Within DFT-PBEsol, tetragonal W4Ag [I4/m, #87] is found to have a lowest zone-center optical phonon frequency (negative if imaginary) of 121.8 cm^-1.
Within r²SCAN+rVV10, Ta2WN3 [P3] (-1.5% biaxial strain in the (0001) plane) is found to have a D(E) averaged from about 0.4 eV below to about 0.4 eV above EF of 0.388 states/eV per atom.
Sr2Hg2InGa5 [C2] was studied in DFT (LDA), where its computed band gap equals 0.00 eV.
rhombohedral CsBrF2 [R-3m, #166] (constrained to the RbBrF2 lattice) was studied in DFT-PBEsol, where its avg. NN distance rNN equals 2.177 Å and its mean distance d_avg of the 6 nearest atoms from the Cs site equals 2.824 Å.
As measured, Mn3Pt (Pm-3m) has an ordered moment of 3 μB (for Mn, give or take 0.3, at 77 K, by neutron diffraction, on a powder). Mn3Pt [Pm-3m] (spins up-up-down) was studied in DFT-PBEsol, where its D(E) averaged from about 0.2 eV below to about 0.2 eV above EF equals 0.635 states/eV per atom, its ⟨vF⟩ equals 3.765 10⁵ m/s, its spin polarization near the Fermi level equals -16.28 %, its largest single-site spin moment (m_max) equals 2.673 μB and its energy difference ΔE with respect to the FM-initialised solution equals -187.4 meV per Mn atom.
Hf3InN [Pm-3m] was studied in DFT-r2SCAN, where its ρ_calc equals 12.57 g/cc, its avg. NN distance rNN equals 2.406 Å, its lattice parameter a equals 4.444 Å and its mean distance d_avg of the 2 nearest atoms from the Hf site equals 2.222 Å.
Within DFT-PBEsol, Ir5CoAl4 [P4/mmm] (+0.5% biaxial strain in the (001) plane) is found to have a net magnetization of 0.28 μ_B/atom.
Within DFT-HSE06, tetragonal Sc4ZrAg [P4/mmm, #123] (+0.8% isotropic strain within the (001) plane) is found to have a volume of 23.7 Å³ per atom.
TiVPd10 [C2/m] was studied in DFT-r2SCAN, where its volume equals 14.8 Å³ per atom.
An atomically thin sheet of BiSbSeTe2 was studied in PBEsol+D3(BJ) (remark: doubtful), where its CBM depth below vacuum equals 4.59 eV.
perovskite thallium manganese fluoride (-1% [001] uniaxial strain) was studied in B3PW91, where its computed band gap equals 4.43 eV.
NbMnAl [P63/mmc] (spins ferromagnetic) was studied in DFT-HSE06, where its net magnetization equals 0.96 μ_B/atom.
Within EAM (force field), orthorhombic CoPt6Cu5 [Immm, #71] is found to have a bulk modulus K of 201 GPa.
AsSeF [P21] was studied in SevenNet-0+D3(BJ) (machine-learned potential), where its bulk modulus K equals 10 GPa.
rhombohedral Pb3SnSeTe3 [R3m, #160] was studied in HISS, where its computed direct band gap equals 0.812 eV.
Within DFT-HSE06, cubic K2MnI6 [Fm-3m, #225] (remark: doubtful: it includes the strain energy of another functional's geometry) is found to have an E_f of -0.99 eV per atom.
monoclinic ReMoPAs3 [Cm, #8] was studied in DFT-HSE06, where its computed band gap equals 0.00 eV.
Within SevenNet-0 (machine-learned potential), tetragonal Ta2Ru4NiRh [P4/mmm, #123] is found to have a bulk modulus K of 255 GPa.
Within DFT-HSE06, orthorhombic Fr3KBr4 [Cmmm, #65] (+1.5% [010] uniaxial strain) is found to have a computed direct band gap of 4.947 eV, an E_strain of 0.705 meV atom⁻¹ and a uniaxial tensile stress (negative in compression) of 0.328 GPa.
Within DFT (LDA), tetragonal BaRhRuSn2 [P4/nmm, #129] is found to have a volume of 22.4 Å³ per atom.
Experiment gives unstrained AlNi (Pm-3m) a volume of 11.96 Å³/atom (diffraction). AlNi [C2/m] (-1.5% biaxial strain in the (001) plane) was studied in DFT-r2SCAN, where its volume equals 12.4 Å³ per atom.
Within PET-MAD-S 1.6 (machine-learned potential), hexagonal BaZrAs2 [P63/mmc, #194] (-0.5% isotropic strain within the (10-10) plane) is found to have an E_strain of 0.518 meV atom⁻¹ and a direction-averaged in-plane stress σip (positive for tension) of -0.651 GPa.
CsPbBr3 [P4/mbm] (+1.2% biaxial strain in the (001) plane) was studied in BEEF-vdW, where its computed band gap equals 2.10 eV.
monoclinic SrHg2InBi [C2/m, #12] (-1% isotropic strain within the (010) plane) was studied in DFT-HSE06 (remark: doubtful), where its D(E) averaged from about 0.2 eV below to about 0.2 eV above EF equals 0.124 states/eV per atom.